First-principles data

With MACE-MPA-0 (machine-learned potential), we obtain for WNi3 (P4/mmm) a G_VRH of 77.04 GPa, an E_Hill of 207.2 GPa, a single-crystal elastic constant C11 of 338.5 GPa, a single-crystal elastic constant C12 of 154.7 GPa, a single-crystal elastic constant C13 of 192.9 GPa and a single-crystal elastic constant C33 of 254.2 GPa. Calculations on Zn2Hg4TeSSe4 (Cm) (1 + 1 superlattice) with Stillinger-Weber (force field) yield a G_VRH of 22.57 GPa, an E_Hill of 60.04 GPa, a largest normal-mode wavenumber at the simulation cell's Brillouin-zone center of 410.2 1/cm, a Hill-averaged Poisson ratio of 0.330, a vL (polycrystal) of 3.487 km/s and a transverse elastic wave velocity in the polycrystal of 1.756 km/s. With MEAM (force field), we obtain for Ni2MnFe (Pmma) (2 + 2 superlattice) (remark: not the ground state) a G_VRH of 66.39 GPa, an E_Hill of 176.1 GPa, a Hill-averaged Poisson ratio of 0.326, a vL (polycrystal) of 5.615 km/s, a transverse elastic wave velocity in the polycrystal of 2.851 km/s and a θD^el of 420.3 K. Calculations on CsRbCaMgSb2 (Pmm2) (1 + 1 superlattice) with PET-OMat-S (machine-learned potential) yield a G_VRH of 11.25 GPa, an E_Hill of 27.96 GPa, a largest normal-mode wavenumber at the simulation cell's Brillouin-zone center of 209.0 1/cm, a Hill-averaged Poisson ratio of 0.242, a vL (polycrystal) of 2.993 km/s and a transverse elastic wave velocity in the polycrystal of 1.746 km/s. Calculations on Ta2VFe (P4/mmm) with PET-OMat-S (machine-learned potential) yield a G_VRH of 65.96 GPa, an E_Hill of 177.7 GPa, a single-crystal elastic constant C11 of 269.7 GPa, a single-crystal elastic constant C12 of 160.0 GPa, a single-crystal elastic constant C13 of 145.7 GPa and a single-crystal elastic constant C33 of 303.3 GPa. Calculations on ErIrGe3 (I4mm) with MACE-MPA-0 (machine-learned potential) yield a G_VRH of 28.31 GPa, an E_Hill of 78.41 GPa, a single-crystal elastic constant C11 of 150.7 GPa, a single-crystal elastic constant C12 of 90.75 GPa, a single-crystal elastic constant C13 of 86.81 GPa and a single-crystal elastic constant C33 of 196.8 GPa. Calculations on Co2Ni3Pt3Al4 (Pc) (2 + 2 superlattice) with PET-OMat-S (machine-learned potential) yield a G_VRH of 68.65 GPa, an E_Hill of 181.3 GPa, a Hill-averaged Poisson ratio of 0.321, a vL (polycrystal) of 4.995 km/s, a transverse elastic wave velocity in the polycrystal of 2.566 km/s and a θD^el of 362.9 K. With PET-OMat-S (machine-learned potential), we obtain for Ir3PtCoNi (Pc) (2 + 2 superlattice) a G_VRH of 101.2 GPa, an E_Hill of 269.0 GPa, a Hill-averaged Poisson ratio of 0.330, a vL (polycrystal) of 4.718 km/s, a transverse elastic wave velocity in the polycrystal of 2.377 km/s and a θD^el of 331.2 K. With PET-OMAD-S (machine-learned potential), we obtain for NbAsP (Cm) a G_VRH of 81.65 GPa, an E_Hill of 203.7 GPa, a Hill-averaged Poisson ratio of 0.247, a vL (polycrystal) of 6.075 km/s, a transverse elastic wave velocity in the polycrystal of 3.521 km/s and a θD^el of 455.1 K. In experiments on HgSe (F-43m), the shear modulus is 14.8 GPa (isotropic average of measured elastic constants), the C11 is 61 GPa (300 K), the C12 is 43.07 GPa (300 K, 10 MHz ultrasonic pulse-echo), the C44 is 22.7 GPa (zinc blende, 292 K, ultrasound) and the Poisson's ratio is 0.361 (isotropic average of measured elastic constants). Calculations on tiemannite (mercury selenide) with r²SCAN yield a G_VRH of 13.71 GPa, an E_Hill of 37.68 GPa, a single-crystal elastic constant C11 of 59.39 GPa, a single-crystal elastic constant C12 of 45.18 GPa, a single-crystal elastic constant C44 of 21.24 GPa and a Hill-averaged Poisson ratio of 0.374. With PET-OMat-S (machine-learned potential), we obtain for Ce2AgAuGe2 (P3m1) (1 + 1 superlattice) a G_VRH of 37.10 GPa, an E_Hill of 94.25 GPa, a largest normal-mode wavenumber at the simulation cell's Brillouin-zone center of 192.9 1/cm, a Hill-averaged Poisson ratio of 0.270, a vL (polycrystal) of 3.664 km/s and a transverse elastic wave velocity in the polycrystal of 2.056 km/s. With MACE-MPA-0 (machine-learned potential), we obtain for Hf4IrNi2Zn (R-3m) a G_VRH of 36.42 GPa, an E_Hill of 100.8 GPa, a single-crystal elastic constant C11 of 220.8 GPa, a single-crystal elastic constant C12 of 126.6 GPa, a single-crystal elastic constant C13 of 111.5 GPa and a single-crystal elastic constant C33 of 175.2 GPa. With MACE-MPA-0 (machine-learned potential), we obtain for TlRbLi2TeSe (P4mm) (1 + 1 superlattice) a G_VRH of 5.11 GPa, an E_Hill of 13.70 GPa, a single-crystal elastic constant C11 of 33.33 GPa, a single-crystal elastic constant C12 of -2.00 GPa, a single-crystal elastic constant C13 of 11.33 GPa and a single-crystal elastic constant C33 of 20.29 GPa. Calculations on Zr4IrCu (P4/mmm) with MACE-MPA-0 (machine-learned potential) yield a G_VRH of 51.06 GPa, an E_Hill of 137.2 GPa, a single-crystal elastic constant C11 of 206.6 GPa, a single-crystal elastic constant C12 of 113.5 GPa, a single-crystal elastic constant C13 of 123.8 GPa and a single-crystal elastic constant C33 of 182.6 GPa. With PBEsol0, we obtain for MgZnO2 (P4/mmm) (1 + 1 superlattice) a G_VRH of 109.2 GPa, an E_Hill of 275.5 GPa, a Hill-averaged Poisson ratio of 0.261, a vL (polycrystal) of 7.899 km/s, a transverse elastic wave velocity in the polycrystal of 4.491 km/s and a θD^el of 706.1 K. Experimentally, GeO2 (P42/mnm) has a shear modulus of 150 GPa (tetragonal), a Young's modulus of 378 GPa (tetragonal), a C11 of 337.2 GPa (rutile structure, 298 K), a C13 of 187.4 GPa (single crystal, ultrasonics), a C33 of 599.4 GPa (single crystal, ultrasonics) and a C44 of 161.5 GPa (rutile structure, 298 K). Calculations on rutile germanium dioxide (P4_2/mnm) with GGA-PBEsol yield a G_VRH of 133.4 GPa, an E_Hill of 335.4 GPa, a single-crystal elastic constant C11 of 296.0 GPa, a single-crystal elastic constant C13 of 166.9 GPa, a single-crystal elastic constant C33 of 533.4 GPa and a single-crystal elastic constant C44 of 142.2 GPa.